Calculated properties

PET-MAD-S 1.6 (machine-learned potential) gives CuAgCdGeSe2Te2 (#1) an average volume per atom of 27.4 A^3/atom.
PBEsol gives ZrMo2C2 (#71) an average volume per atom of 13.1 A^3/atom.
PBEsol predicts that UPt (Cmcm) (+2.4% biaxial strain in the (001) plane) (remark: doubtful: a label or description may not fit the structure that was computed) has an average volume per atom of 20.4 A^3/atom. Experimentally, unstrained UPt (Cmcm) has a volume of 21.93 Å³/atom (diffraction).
AM05 predicts that Hg3Zn2S5 (#8) has an average volume per atom of 22.6 A^3/atom.
PET-MAD-S 1.6 (machine-learned potential) gives Pd2AgSn (Pmmm) an average volume per atom of 16.9 A^3/atom.
MEAM (force field) predicts that CrFe3 (#187) has an average volume per atom of 11.8 A^3/atom.
r2SCAN+rVV10 gives Ni3AuS (#221) an average volume per atom of 13.7 A^3/atom.
PBEsol predicts that MgHfZn (#129) has an average volume per atom of 18.8 A^3/atom.
BEEF-vdW gives Hf2WPt (#123) an average volume per atom of 18.4 A^3/atom.
PBEsol gives La4Y4SnGe3N2 (#38) an average volume per atom of 24.7 A^3/atom.
r2SCAN+rVV10 gives TiW2NiSi4 (#6) an average volume per atom of 13.6 A^3/atom.
r2SCAN predicts that Cr3S4 (R-3) has an average volume per atom of 16.1 A^3/atom. Measurements on Cr3S4 (C2/m) find a volume of 15.71 Å³/atom (diffraction).
PET-OMat-S (machine-learned potential) predicts that Co3CuAl4 (#10) has an average volume per atom of 12.2 A^3/atom.
vdW-DF3-opt1 gives Kr (Im-3m) an average volume per atom of 43.0 A^3/atom.
r2SCAN gives Ca3Cu3As2Sb (#189) an average volume per atom of 19.8 A^3/atom.
r2SCAN gives Ti2Mo2Ru (I4/mmm) (+1.2% uniaxial strain along [100]) an average volume per atom of 15.3 A^3/atom.
MACE-MPA-0 (machine-learned potential) gives stannite-type CuMn2InSe4 (I-42m) (-1% uniaxial strain along [110]) an average volume per atom of 25.6 A^3/atom.
PBEsol gives SmPdGe (#63) an average volume per atom of 20.8 A^3/atom.
optB88-vdW predicts that HgZn7S7Se (#156) has an average volume per atom of 21.5 A^3/atom.
PET-OMAD-S+D3(BJ) (machine-learned potential) gives Cu2AlBSe4 (I-4) an average volume per atom of 18.3 A^3/atom.
r2SCAN predicts that Ti5RuFe4 (P4/mmm) (+1.6% uniaxial strain along [110]) has an average volume per atom of 13.2 A^3/atom.
PBEsol gives Cu2ZnGeS3Te (#1) an average volume per atom of 20.2 A^3/atom.
PBEsol predicts that Mg2Cd5S7 (#160) has an average volume per atom of 24.1 A^3/atom.
r2SCAN predicts that Mg4RhPd2Ag (R-3m) (-1.5% biaxial strain in the (11-20) plane) has an average volume per atom of 15.6 A^3/atom.
PET-OMat-S+D3(BJ) (machine-learned potential) predicts that thiourea (CH4N2S) phase VI has an average volume per atom of 10.3 A^3/atom.
PBEsol predicts that rock-salt HfN (uniaxial strain ε = -1.2% along [111]) has an average volume per atom of 11.4 A^3/atom. Experimentally, unstrained HfN (Fm-3m) has a volume of 11.53 Å³/atom (diffraction).
PBEsol gives AuCuBr6 (#148) an average volume per atom of 26.2 A^3/atom.
OFR2 predicts that Ba3CaRu2Se9 (#164) has an average volume per atom of 26.2 A^3/atom.
PBEsol predicts that Sc2CrPt9 (#123) has an average volume per atom of 15.1 A^3/atom.
PBEsol gives GdAgOS (#129) an average volume per atom of 16.7 A^3/atom.
MACE-MPA-0 (machine-learned potential) predicts that SrV10O15 (#64) (remark: doubtful: it relaxed to a cell whose proportions differ from the given one's by over 8%) has an average volume per atom of 11.4 A^3/atom. In experiments on it, the volume is 10.29 Å³/atom (diffraction).
PBEsol gives NbCo2 (#194) an average volume per atom of 12.3 A^3/atom. In the lab, NbCo2 (Fd-3m) shows a volume of 12.95 Å³/atom (diffraction).